LiV2TcO9 (space group P4/n) was studied in r²SCAN, where its calculated VBM–CBM gap equals 1.30 eV.

Within r²SCAN, LaYRu4 (space group F-43m) is found to have a calculated VBM–CBM gap of 0.00 eV.

Zr2SnO6 (space group C2/m) was studied in DD-r2SCANH with spin-orbit coupling, where its calculated VBM–CBM gap equals 5.21 eV.

Within DD-r2SCANH with spin-orbit coupling, AlTaO4 (space group Pbcn) is found to have a calculated VBM–CBM gap of 5.83 eV.

NaCa2IO6 (space group P21/c) was studied in r²SCAN, where its calculated VBM–CBM gap equals 3.71 eV.

Within DD-r2SCANH with spin-orbit coupling, Cs2CaSnO4 (space group I-4) is found to have a calculated VBM–CBM gap of 6.12 eV.

Within HSE06, LiGaGe (space group P63mc) is found to have a calculated VBM–CBM gap of 0.06 eV.

Zn3BeS4 (space group Pm) was studied in r²SCAN, where its calculated VBM–CBM gap equals 3.29 eV.

Within an optimally tuned hybrid with spin-orbit coupling, RbBS2 (space group R3m) is found to have a calculated VBM–CBM gap of 5.24 eV.

La2Zr3O9 (space group P-1) was studied in HSE06, where its calculated VBM–CBM gap equals 5.36 eV.

silver monoiodide (AgI) (space group Cm) was studied in HSE06, where its calculated VBM–CBM gap equals 2.27 eV. Experimentally, AgI (phase not stated) has a band gap of 2.8 eV (direct).

Ba2SeCl2 (space group I4/mmm) was studied in HSE06, where its calculated VBM–CBM gap equals 2.31 eV.

Within r2SCAN+rVV10, BaCu (space group P63/mmc) is found to have a calculated VBM–CBM gap of 0.00 eV.

CsSb3O4I2 (space group P1) was studied in DD-RSH-CAM with spin-orbit coupling, where its calculated VBM–CBM gap equals 3.45 eV.

barium tellurite (BaTeO3) (space group R3c) was studied in HSE06, where its calculated VBM–CBM gap equals 4.42 eV. In the lab, BaTeO3 (P21/m) shows an optical gap of 3.8 eV (from a Tauc plot for direct transitions, at an unstated temperature, by diffuse reflectance, on a powder).

NaSbSe2 (space group R-3m) was studied in G0W0 with spin-orbit coupling, where its calculated VBM–CBM gap equals 1.20 eV. When NaSbSe2 (Fm-3m) is measured, the band gap is 1.3 eV (298 K, approximate).

Within DD-r2SCANH with spin-orbit coupling, sodium tin trifluoride (NaSnF3) (space group P63mc) is found to have a calculated VBM–CBM gap of 7.45 eV.

KAuTe (space group Pmma) was studied in DD-r2SCANH with spin-orbit coupling, where its calculated VBM–CBM gap equals 1.45 eV.

double perovskite Ba2MgTeO6 was studied in HSE06, where its calculated VBM–CBM gap equals 3.94 eV.

Within GW (G0W0 from r2SCAN), spinel MgRh2O4 (space group Fd-3m) is found to have a calculated VBM–CBM gap of 2.85 eV.

Within r²SCAN, vanadium(II) oxide (VO) (space group Pmmn) is found to have a calculated VBM–CBM gap of 1.57 eV.

Within HSE06, mercury dibromide (HgBr2) (space group R-3m) is found to have a calculated VBM–CBM gap of 2.64 eV. Experiment gives HgBr2 (Cmc21) an optical gap of 3.6 eV (from a Tauc plot, at an unstated temperature, by diffuse reflectance).

Within HSE06, (NO2)(ClF2) (space group P2/m) is found to have a calculated VBM–CBM gap of 3.55 eV.

Within HSE06, CdIn2I4 (space group P21) is found to have a calculated VBM–CBM gap of 2.55 eV.

MgGa2Te4 (space group I-4) was studied in HSE06, where its calculated VBM–CBM gap equals 2.04 eV.

Zr5Al3 (space group P63/mcm) was studied in r2SCAN+rVV10, where its calculated VBM–CBM gap equals 0.00 eV.

Within vdW-DF-cx, NbSCl (space group R3m) is found to have a calculated VBM–CBM gap of 0.77 eV.

Within HSE06, VReO6 (space group I4) is found to have a calculated VBM–CBM gap of 1.69 eV.

Within r²SCAN, Al3BS6 (space group C2) is found to have a calculated VBM–CBM gap of 2.46 eV.

LaThTaO6 (space group P321) was studied in r²SCAN, where its calculated VBM–CBM gap equals 4.77 eV.

α-CdSO4 (space group Pmn21) was studied in r²SCAN, where its calculated VBM–CBM gap equals 4.00 eV.

Within HSE06, TlGaF4 (space group C2/c) is found to have a calculated VBM–CBM gap of 5.58 eV.